Calculated properties

r²SCAN run on Sc5Si2Bi2 (Cmce) finished: mean atomic volume = 22.3 Å^3/atom
r²SCAN run on Zr6C2O (Pnnm), (0 1 0) facet finished: work function Φ = 2.97 eV
r²SCAN run on ScHfCN (R3m) finished: heat of formation = -1.53 eV/atom
r²SCAN run on Ba3SnO5 (I4/mcm) finished: net magnetic moment μ = 0.00 Bohr magnetons per atom
r2SCAN+U+rVV10 run on arupite (Ni3(PO4)2·8H2O) finished: net magnetic moment μ = 0.00 Bohr magnetons per atom
r2SCAN+D4 run on Ho3AlC3 (Pmma) finished: mean atomic volume = 17.3 Å^3/atom
r²SCAN run on Ta2Se (C2/m) finished: crystal density = 13.20 g cm⁻³, decomposition energy ΔEd (compound minus competing phases) = 47 meV atom⁻¹, cohesive energy of the solid = 6.63 eV/atom, Fermi-level density of states = 0.50 per eV per atom
HSE06 run on Ba3PbN (P63/mmc) finished: calculated E_gap = 0.00 eV
RPBE run on Pd2Te3 (R-3m), (0001) facet finished: E_ads(H) from RPBE = 0.52 eV, adsorption energy of OOH calculated with the RPBE functional = 4.238 eV, relative adsorption energy Ead(H) − Ead(OOH) at the RPBE level = -3.72 eV
r²SCAN run on SrAg2Sn2 (I4/mmm), (104) surface finished: surface energy per unit area = 0.70 J m⁻²
r2SCAN+U run on NdVO3 (P21/m), (-1 1 2) facet finished: surface energy per unit area = 1.43 J m⁻²
r2SCAN+rVV10 run on MnGe2Se4 (C2/m), (2 0 1) facet finished: surface energy per unit area = 0.30 J m⁻²
r2SCAN, against HSE06's band edges run on Hf2ON2 (P1), F_i defect finished: donor CTL below the CB minimum = 2.28 eV, acceptor ionization energy = 0.80 eV, min(ET − EV, EC − ET) for the deepest defect level = 0.80 eV
r2SCAN+rVV10 run on β-sodium gallate, (1 2 0) facet finished: semi-local DFT ionization potential (IP) = 6.69 eV, EA (semi-local DFT) = 3.16 eV
r²SCAN run on Y3GaC (Pm-3m) finished: heat of formation = -0.60 eV/atom
r2SCAN+rVV10 run on PbSnTe2 (R-3m) finished: net magnetic moment μ = 0.00 Bohr magnetons per atom
DD-r2SCANH with spin-orbit coupling run on ordered Mg0.25Cd0.75O (P-43m) finished: calculated E_gap = 2.40 eV
r2SCAN+rVV10 run on lutetium(III) telluride (Fddd) finished: bulk elastic modulus = 39 GPa
HSE06 with spin-orbit coupling where it matters, averaged at 300 K, over all directions run on stannite Cu2CdSnTe4, carriers: holes finished: average hole effective mass (HSE06) = 0.44 m_0
r²SCAN run on NbIrSi (Pnma) finished: net magnetic moment μ = 0.00 Bohr magnetons per atom
r2SCANh run on MgGa2SnN4 (I-42m), elements: metals finished: minimum anti-site pair energy = 0.18 eV
r²SCAN run on LaNiZn4 (P-6m2) finished: heat of formation = -0.35 eV/atom
r²SCAN run on Ba2P2S6 (P21/c) finished: mean atomic volume = 26.4 Å^3/atom; vs lab value: volume 25.44 Å³/atom (diffraction)
DD-r2SCANH with spin-orbit coupling run on Ba5Sb2O2 (Cc) finished: calculated E_gap = 1.79 eV
r²SCAN run on PrNi5 (P6/mmm), interstitial H (remark: 4f moments left out) finished: binding energy of an extra hydrogen atom to the host lattice = 0.10 eV, relaxation volume Ω_rel of an interstitial hydrogen atom = 3.0 Å^3, H-induced change in net cell magnetic moment (one atom added) = -0.30 μB
HSE06 run on RbNaPrNbO5 (P4/nmm) (remark: 4f levels left out) finished: calculated E_gap = 4.87 eV
r²SCAN run on Mn2Co3Ga (Cmmm), (1 1 0) facet finished: work function Φ = 4.10 eV
HSE06+D3 run on CuCd2AlS4 (Pmn21) finished: heat of formation = -0.84 eV/atom
HSE06 run on Na2ZnO2 (P21/c) finished: mean atomic volume = 13.1 Å^3/atom
r²SCAN run on ZrCu (P21/m) finished: bulk elastic modulus = 125 GPa; vs lab value: ZrCu (amorphous): bulk modulus 121.5 GPa (ultrasonic velocity)
r²SCAN run on AgPd5S8 (F-43m), (2 1 1) facet finished: surface energy per unit area = 0.65 J m⁻²
HSE06 run on Cs2Y2Sb2Se9 (C2/m) finished: calculated smallest direct band-gap energy Eg,dir = 1.60 eV